{"formula": "Ti3TaIn2", "sg": "P4/mmm", "case": "P = 10 GPa", "xc": "hybrid DFT (HSE06)", "average volume per atom [Å³ per atom]": 17}
{"formula": "GaAl5As6", "sg": "C222", "xc": "GFN1-xTB (tight binding)", "average volume per atom [Å³ per atom]": 22}
{"formula": "In4SbPBi2", "sg": "I-4", "case": "(001) plane strained biaxially by +1%", "xc": "DFT (r2SCAN)", "average volume per atom [Å³ per atom]": 34}
{"formula": "AgAuCuVTe4", "sg": "P222", "xc": "HISS", "average volume per atom [Å³ per atom]": 31}
{"formula": "HfCoNiSi3", "sg": "R3m", "xc": "DFT (r2SCAN)", "average volume per atom [Å³ per atom]": 14}
{"formula": "V4InSnC2", "sg": "P-6m2", "xc": "OFR2", "average volume per atom [Å³ per atom]": 13}
{"formula": "TiNi2B2", "sg": "I4/mmm", "xc": "r²SCAN+rVV10", "average volume per atom [Å³ per atom]": 9}
{"formula": "Pt2ZnCu5", "sg": "I4/mmm", "xc": "SOGGA", "average volume per atom [Å³ per atom]": 12}
{"formula": "MgCuIn", "sg": "F-43m", "xc": "DFT (r2SCAN)", "average volume per atom [Å³ per atom]": 20}
{"formula": "Sr2Mg2PdPtSi4", "sg": "C222", "xc": "DFT (r2SCAN)", "average volume per atom [Å³ per atom]": 20}
{"formula": "CeZrPd2Sb2", "sg": "P-3m1", "xc": "hybrid DFT (HSE06)", "remark": "not the ground state", "average volume per atom [Å³ per atom]": 22}
{"formula": "NiCuSn", "sg": "I4/mmm", "xc": "DFT-PBEsol", "average volume per atom [Å³ per atom]": 14}
{"formula": "CoPdP", "sg": "P4/nmm", "xc": "MACE-MPA-0 (machine-learned potential)", "average volume per atom [Å³ per atom]": 13}
{"formula": "Al2PSb", "sg": "Cm", "xc": "HISS", "average volume per atom [Å³ per atom]": 24}
{"formula": "Cs3TeO3F3", "sg": "R3", "xc": "MS0", "average volume per atom [Å³ per atom]": 22}
{"formula": "TlSbF4", "sg": "C2", "case": "-1% biaxial strain in the (001) plane", "expt.": "unstrained TlSbF4 (P21/c): volume = 18.04 Å³/atom (diffraction)", "xc": "HISS", "average volume per atom [Å³ per atom]": 21}